DFT results

formula  space group  system  functional  result  experimental value
RbCsGe2Br6  Pm  -  DFT-LDA  theoretical electronic band gap 2.7 eV  -
delafossite CuInO2  R-3m  -  GGA-PBEsol  volume 14 Å³ per atom  volume 13.60 Å³/atom (diffraction)
ordered Hf0.6Zr0.4O2  R-3m  +3% biaxial strain in the (10-10) plane  GGA-PBEsol  theoretical smallest valence-to-conduction band gap at the same k-point 3.527 eV  -
AlGaNAs  Pmm2  +3.6% shear strain between [001] and [100]  GGA-PBE  theoretical electronic band gap 0.0 eV  -
RhHf2  I4/mcm  -  PET-MAD-S 1.6 (machine-learned potential)  elastic stiffness c44 16.62 GPa; ν (Hill average) 0.399; aggregate compressional wave velocity V_P 3.564 km s⁻¹; v_t (polycrystal) 1.460 km s⁻¹; Debye temperature from elastic constants 183.7 K  RhHf2 (Ti2Ni type, Fd-3m): Debye temperature 178 K (calorimetric, annealed 2 h at 1300 °C, low-temperature specific heat)
MoNb4CN4  R3m  at 7.5 GPa  GGA-PBE  volume 11 Å³ per atom  -
ordered Mg0.2Zn0.8O  I-4m2  -  GGA-PBEsol  volume 12 Å³ per atom  -
TiO2  P3221  +0.8% biaxial strain in the (0001) plane  GFN1-xTB (tight binding)  volume 17 Å³ per atom  unstrained TiO2 (P42/mnm): volume 10.40 Å³/atom (diffraction)
Ir3Zr2Li3B  R3m  -2.25% uniaxial strain along [0001]  revPBE  average DOS within approximately ±0.2 eV of the Fermi level 0.573 states/eV per atom  -
rock-salt KBr  Fm-3m  -  GGA-PBE  arithmetic mean of the Voigt and Reuss shear moduli 7.58 GPa; polycrystalline Young's modulus (Hill) 19.13 GPa; elastic stiffness c11 30.48 GPa; elastic stiffness c12 4.85 GPa; elastic stiffness c44 5.26 GPa  shear modulus 7.8 GPa (polycrystal, 298 K), Young's modulus 27.4 GPa, C11 34.6 GPa (adiabatic), C12 5.8 GPa (NaCl type, single crystal, 298 K, adiabatic), C44 5.07 GPa (cubic, single crystal, 298 K)
CdFeF5  P21/c  -  PBE+U  length of lattice vector a 5.558 Å; b lattice parameter 10.21 Å; cell length c 7.682 Å; β (conventional cell) 109.8 °  -
Bi2PbTe4  -  atomically thin sheet  HSE06@PBE  electron affinity 4.1 eV  -
LaBiAl2O6  P4/nbm  -  GGA-PBEsol  theoretical density 7.654 g/cm3; mean nearest-neighbour distance 2.017 Å; length of lattice vector a 5.327 Å; cell length c 7.612 Å  -
Co6MoTi  P-6m2  -  GGA-PBEsol  heat of formation -0.2 eV/atom  -
GaY5N6  Amm2  -  PET-MAD-S 1.6 (machine-learned potential)  volume 16 Å³ per atom  -
SnGe2O6  C222  -  HSE06@PBE  theoretical smallest valence-to-conduction band gap at the same k-point 4.137 eV  -